Calculated properties

We ran DFT (r2SCAN) on HfGaLaBaO₆ (space group #146) and found that its cell volume per atom is 13.1 A^3/atom.
We ran DFT (r2SCAN) on Ni3PbSn (space group Pnma) and found that its cell volume per atom is 15.5 A^3/atom.
When Sn₂Cu₄Cs (space group #166) is calculated with r2SCAN+rVV10, the cell volume per atom is 22.0 A^3/atom.
When Bi₃RbO₅ (space group #7) is calculated with DFT (PBEsol), the cell volume per atom is 18.9 A^3/atom.
We ran r2SCAN+rVV10 on SrTh₂GeBiSb (space group #156) and found that its cell volume per atom is 32.8 A^3/atom.
When Be₂PI (space group #122) is calculated with DFT (r2SCAN), the cell volume per atom is 19.8 A^3/atom.
We ran hybrid DFT (HSE06) on BeZnMgF₆ (space group #33) and found that its cell volume per atom is 11.1 A^3/atom.
We ran r2SCAN+rVV10 on AlAg₃Sb₂S₆ (space group #148) and found that its cell volume per atom is 23.8 A^3/atom.
Measurements on BiOF (P4/nmm) find a volume of 14.66 Å³/atom (diffraction). We ran DFT (r2SCAN) on zavaritskite (bismuthyl fluoride) and found that its cell volume per atom is 14.5 A^3/atom.
In experiments on KSi2P3 (C2/c), the volume is 22.44 Å³/atom (296 K, diffraction). When KSi₂P₃ (space group #115) is calculated with DFT (r2SCAN), the cell volume per atom is 21.2 A^3/atom.
When CuPSe (space group #62) is calculated with HSEsol, the cell volume per atom is 18.9 A^3/atom.
When beryllium telluride (BeTe) (space group #136) is calculated with r2SCAN+rVV10, the cell volume per atom is 23.5 A^3/atom.
When TlY2CuO4 (space group P-3m1) is calculated with HSEsol, the cell volume per atom is 15.6 A^3/atom.
When Mn13Ge2I24 (space group P-3) is calculated with r2SCANh, the cell volume per atom is 34.9 A^3/atom.
When Sb₈Te (space group #146) is calculated with r2SCAN+D4, the cell volume per atom is 31.6 A^3/atom.
When Ti2AgCd (space group P4mm) is calculated with DFT (r2SCAN), the cell volume per atom is 17.9 A^3/atom.
When TaHf₄C₅ (space group #166) is calculated with DFT (r2SCAN), the cell volume per atom is 12.2 A^3/atom.
In experiments on BaSi2 (P6/mmm), the volume is 26.87 Å³/atom (diffraction). We ran DFT (r2SCAN) on barium silicide (BaSi₂) (space group #191) and found that its cell volume per atom is 25.2 A^3/atom.
We ran DFT (r2SCAN) on Hf₄Sc₂SrS₁₂ (space group #12) and found that its cell volume per atom is 25.8 A^3/atom.
We ran r2SCAN+rVV10 on LiGeSiN3 (space group Cc) and found that its cell volume per atom is 10.3 A^3/atom.
When Ga₂ZnY₂O₇ (space group #58) is calculated with DFT (r2SCAN), the cell volume per atom is 12.3 A^3/atom.
When SnMg₂₃N₁₆ (space group #1) is calculated with r2SCANh, the cell volume per atom is 12.4 A^3/atom.
When Ge₂₃MoN₃₂ (space group #166) is calculated with r2SCANh, the cell volume per atom is 9.9 A^3/atom.
Experiment gives Tl3Ca (Pm-3m) a volume of 27.54 Å³/atom (diffraction). We ran DFT (PBEsol) on Tl₃Ca (space group #221) and found that its cell volume per atom is 27.1 A^3/atom.